First-principles data

Within r2SCAN+rVV10, Bi2BrF5 [Pm] is found to have an average volume per atom of 16.1 Å3/atom.
LiNiO2 (lithium nickel oxide) [P21/c] was studied in r2SCAN, where its average volume per atom equals 8.3 Å3/atom.
When K5AuO2I2 (Pbam) is measured, the volume is 27.84 Å³/atom (diffraction). Within r2SCAN, K5AuO2I2 [Pbam] is found to have an average volume per atom of 27.9 Å3/atom.
CdGa2I2Br6 [P-3] was studied in rev-vdW-DF2, where its average volume per atom equals 35.9 Å3/atom.
Within r2SCAN+rVV10, MgGa2Br8 (magnesium gallium bromide) [P-3m1] is found to have an average volume per atom of 28.9 Å3/atom.
LaBiO2Se [I4mm] (no spin) was studied in r2SCAN, where its average volume per atom equals 19.6 Å3/atom.
Within r2SCAN, Ti6C (titanium carbide) [P-3m1] is found to have an average volume per atom of 15.6 Å3/atom.
Within r2SCAN+rVV10, Ca4Mg3H14 (calcium magnesium hydride) [P-62m] is found to have an average volume per atom of 10.8 Å3/atom.